Calculated properties

| Formula | Symmetry | Case | Method | Remark | Result | measured |
|---|---|---|---|---|---|---|
| Fe2CoNi | No. 38 | - | PBE | - | cell length a 6.700 Å; lattice parameter b 3.694 Å; cell parameter along the c axis 11.06 Å; mass per unit volume 8.343 g/cc; average distance from each atom to its closest neighbor 2.478 Å | - |
| Ba3Al2TiO8 | No. 8 | - | MACE-MPA-0 (machine-learned potential) | - | volume per atom 15.6 Å^3/atom | - |
| Pt2GaSb | No. 31 | biaxially strained by +1.2% in the (001) plane | PET-OMAD-S (machine-learned potential) | - | strain energy 2.657 meV per atom; average in-plane normal stress (+ tensile, − compressive) 1.981 GPa | - |
| Cs2PNO6 | No. 6 | - | SevenNet-0 (machine-learned potential) | - | volume per atom 23.4 Å^3/atom | - |
| Ba2PbTi3O9 | No. 164 | - | HSE06 | - | calculated band gap 3.03 eV | - |
| PtAgCu3 | Cm | +2.25% shear strain between [010] and [001] | EAM (force field) | - | strain energy 0.659 meV per atom; shear component of the stress tensor 0.703 GPa | - |
| L12 TiPd3 | No. 221 | - | r2SCAN | doubtful | DOS within ~0.2 eV of EF 0.324 states/eV per atom | - |
| NbMoN2 | No. 187 | pressurized to 10 GPa | PBEsol | - | DOS within ~0.2 eV of EF 0.371 states/eV per atom | - |
| MgCd2PAs | No. 156 | - | PET-MAD-S 1.6 (machine-learned potential) | - | elastic tensor component C44 18.90 GPa | - |
| Co2NiSi6 | No. 164 | pressurized to 16 GPa | r2SCAN | - | dilatation ΔV/V -6.842 % | - |
| cubic BaTiO3 | No. 221 | biaxially strained by +1.2% in the (111) plane | rSCAN | - | calculated lowest direct band-gap energy E_dir 2.137 eV | unstrained BaTiO3 (Pm-3m): band gap = 3.41 eV (thermal gap from high-temperature equilibrium conductivity (above 600 C), conductivity minimum vs PO2) |
| ScTaO4 | No. 115 | lattice fixed to that of YTaO4 | HSEsol | - | calculated band gap 4.00 eV | - |
| TiMo2SiC4 | P3m1 | P3m1 order with 30% unlike pairs | SevenNet-l3i5 (machine-learned potential) | - | elastic tensor component C44 11.53 GPa; ω_max(Γ) of the simulation cell 795.5 cm-1; relative energy vs. the P3m1 ordering with 20% heteroatomic pairs 3.438 meV per atom; Hill-averaged Poisson ratio 0.428; aggregate compressional wave velocity VP 6.550 km s⁻¹; shear sound speed (polycrystalline) 2.319 km s⁻¹ | - |
| Ba2TiZrO6 | No. 123 | -2% [100] uniaxial strain | PBEsol | - | strain energy 4.775 meV per atom; σ (uniaxial, tension positive) -5.450 GPa | - |
| Nb2AgCu | No. 99 | - | LDA | - | E_form 0.23 eV per atom | - |
| CuGaW2O8 | No. 3 | +1.5% (010) biaxial strain, out-of-plane dimension fixed | PET-OMat-S+D3(BJ) (machine-learned potential) | - | strain energy 5.527 meV per atom; average in-plane normal stress (+ tensile, − compressive) 5.189 GPa | - |
| rutile GeO2 | P42/mnm | - | HSEsol | - | calculated band gap 3.46 eV | band gap = 4.68 eV (rutile, 10 K, optical absorption) |
| Ba3Al2Sn2 | No. 71 | biaxially strained by +1.6% in the (001) plane | r2SCAN | - | d_max from Al to its first coordination shell 2.791 Å; strain component in the direction normal to (001) -0.905 % | - |
| Sc2GaAlO6 | No. 8 | - | PBEsol | - | volume per atom 11.0 Å^3/atom | - |
| Al3O4 | No. 74 | - | PBE | without LO-TO splitting | highest Γ-point phonon frequency 651 cm-1 | - |
| La2Sc2Si3 | P-6m2 | - | PBE | - | E_form -0.35 eV per atom | - |
| Ge2ZrO6 | No. 71 | - | r2SCAN | - | volume per atom 10.0 Å^3/atom | - |
| Zr8N5 | No. 115 | - | r2SCAN | - | mass per unit volume 6.819 g/cc; average distance from each atom to its closest neighbor 2.240 Å; cell length a 4.564 Å; cell parameter along the c axis 9.350 Å; average distance from the Zr site to its first coordination shell 2.280 Å | - |
| Sr2HfPbO6 | No. 123 | - | PET-OMat-S (machine-learned potential) | without LO-TO splitting | highest Γ-point phonon frequency 728 cm-1 | - |
| Pb2ZrTiO6 | R3m | +1% biaxial strain in the (0001) plane, other dimensions held | LDA | - | hole effective mass mh* harmonically averaged over directions 0.655 m0 | - |
| MnCr2O4 | No. 109 | biaxially strained by -1.5% in the (100) plane | HSEsol | - | magnetic moment per atom 0.00 μB per atom | unstrained MnCr2O4 (Fd-3m): saturation moment per atom = 0.176 μB |
| ordered GaTe0.25Se0.75 | No. 156 | +2.4% [11-20] uniaxial strain | r2SCAN+rVV10 | - | calculated band gap 0.82 eV | - |
| SrCdF4 | No. 123 | - | PBEsol | - | lowest optical-branch frequency at the BZ center (negative for an imaginary mode) 109.9 cm-1; mean high-frequency relative permittivity 2.566; n∞ (orientational average) 1.602; birefringence Δn (ne − no) -0.006 | - |
| LiLaAg2 | No. 123 | +1.6% [110] uniaxial strain | PBEsol | - | cell length a 5.214 Å; cell parameter along the c axis 3.292 Å; mass per unit volume 6.712 g/cc; average distance from each atom to its closest neighbor 3.083 Å; shortest La–neighbor distance in the first coordination shell 3.083 Å; d_max from La to its first coordination shell 3.731 Å | - |
| Ce2Al2GeSi | No. 44 | uniaxially strained by +2% along [001], zero transverse strain | PBE | - | average distance from each atom to its closest neighbor 2.719 Å; shortest Al–neighbor distance in the first coordination shell 2.450 Å; d_max from Al to its first coordination shell 2.502 Å | - |
| WNbAl10 | P312 | - | PET-OMat-S (machine-learned potential) | - | volume per atom 15.8 Å^3/atom | - |
| AgAuTe | Cmcm | -4.5% uniaxial strain along [001] | PBE | - | strain energy 3.997 meV per atom; σ (uniaxial, tension positive) -1.161 GPa | - |